DFT results

Formula, Symmetry, System, Method, Volume [Å³ per atom], experiment
Hf3ZrO8, I-42m, -, MS0, 11.1, -
AlN, Fm-3m, at 5 GPa, r²SCAN, 8.1, AlN (P63mc) at ambient pressure: volume = 10.43 Å³/atom (diffraction)
NdSF, No. 67, -, SevenNet-0 (machine-learned potential), 18.2, NdSF (P4/nmm): volume = 17.76 Å³/atom (diffraction)
AuPd2, Immm, -, LDA, 15.1, -